Calculated properties

1. WNbO₄ (#113): r2SCAN average volume per atom 11.5 Å³ per atom
2. CaGaN (#129), biaxially strained by -1.6% in the (001) plane: PBEsol average volume per atom 15.2 Å³ per atom [lab value: unstrained CaGaN (P4/nmm): volume = 16.05 Å³/atom (diffraction)]
3. Ti2Hf3Nb2C7 (Imm2), +0.75% biaxial strain in the (001) plane: MACE-MPA-0 (machine-learned potential) average volume per atom 11.7 Å³ per atom
4. tungsten hexachloride (WCl₆) (#229), biaxially strained by +1% in the (001) plane: LDA average volume per atom 31.8 Å³ per atom [lab value: unstrained WCl6 (R-3): volume = 25.50 Å³/atom (diffraction)]